DFT results

Na3SbS4 in I-43m, (001) facet, 7.1 Å thin film
functional: PBEsol
calculated smallest direct gap: 2.194 eV

C in Fd-3m, (111) facet, 4.1 Å slab, dangling bonds saturated with H
functional: LDA
calculated smallest direct gap: 3.020 eV
expt.: C (Fd-3m): smallest direct gap 7.06 eV (extrapolated to 0 K, by spectroscopic ellipsometry, on type IIa diamond, or 7.14 eV by another analysis of the spectra)

MgSiO3 ilmenite, (0001) facet, 13.7 Å thin film
functional: PBE
calculated smallest direct gap: 4.147 eV
expt.: bulk MgSiO3 (enstatite, Pbca): band gap 8.8 eV (300 K, normal-incidence specular reflectance)

galena (PbS) in Fm-3m, (110) facet, 12.5 Å thin film
functional: HSEsol
calculated smallest direct gap: 1.532 eV
expt.: bulk PbS (rocksalt, Fm-3m): smallest direct gap 0.41 eV (300 K)

GeAsSe in Pnna, sheet, 2-layer-thick film
functional: revPBE+D3(BJ)
calculated smallest direct gap: 1.860 eV

ZnBeS2 in R3m, (11-20) facet, 9.0 Å thin film
functional: GLLB-SC
calculated smallest direct gap: 5.024 eV

WSSe in R3m, sheet, 4-layer-thick film
functional: SCAN
remark: doubtful: the gap is so narrow that the bands may be crossed or inverted
calculated smallest direct gap: 0.173 eV
expt.: WSSe (alloy, P63/mmc): optical gap 1.77 eV (1 layer, micro-photoluminescence peak)

ZnMgO2 in P3m1, (11-20) facet, 8.2 Å thin film
functional: PBEsol
calculated smallest direct gap: 2.001 eV
expt.: ZnMgO2 (alloy, P63mc): band gap 4.5 eV (film)

zincblende AlAs in F-43m, (110) facet, 8.0 Å thin film
functional: MS2
calculated smallest direct gap: 1.954 eV
expt.: bulk AlAs (zincblende, F-43m): smallest direct gap 3.02 eV (300 K, earlier measurement quoted from literature)

B4N3P in Cm, (010) surface, 5.5 Å film
functional: HSE06@PBE
remark: doubtful: the cells may differ in a second way, such as a distortion that only some of them made, so their differences needn't come from the stated change
calculated smallest direct gap: 3.948 eV

dreyerite (VBiO4), (110) facet, 10.3 Å thin film
functional: HSE06
calculated smallest direct gap: 3.793 eV

Al2GaAs2Sb in P3m1, (11-20) facet, 8.3 Å thin film
functional: PBEsol
calculated smallest direct gap: 1.149 eV

wurtzite CdTe in P63mc
functional: LDA
calculated smallest direct gap: 0.360 eV
expt.: CdTe (P63mc): band gap 1.47 eV (film, UV-Vis absorption)

Sn4S7Se in Cm
functional: PBE+D3(BJ)
calculated smallest direct gap: 1.124 eV

SnGe4 in C2/m, (100) facet, 18.2 Å slab, dangling bonds saturated with H
functional: PBE
remark: doubtful: the gap is so narrow that the bands may be crossed or inverted
calculated smallest direct gap: 0.020 eV

MgCd3ZnTe5 in R3m, (11-20) surface, 9.0 Å film
functional: PBEsol
calculated smallest direct gap: 1.665 eV